Simulation summary

Q: What does r2SCAN give for Pd₄Cu₅Zn in R3m, #160?
A: The volume is 13 Å³/atom.

Task: estimate the r2SCAN result for LiBe2BO4 in I-4.
Answer: volume 7 Å³/atom

Q: What does r2SCAN give for CrTi3N4 in Pm-3m?
A: The volume is 9 Å³/atom.

Q: What does r2SCAN give for K₂TaVN₄ in Pbca, #61?
A: The volume is 17 Å³/atom.

As measured, GeTe (Fm-3m) has a volume of 26.81 Å³/atom (diffraction).
Task: estimate the r2SCAN result for beta-germanium(II) telluride.
Answer: volume 27 Å³/atom

Task: estimate the r2SCAN result for Ba7O5(O2)2 in P-1.
Answer: volume 20 Å³/atom

Q: What does r2SCAN give for Li2MgSiTe3Se in Pc?
A: The volume is 29 Å³/atom.

Q: What does r2SCAN give for Cu6PtO8 in Immm?
A: The volume is 11 Å³/atom.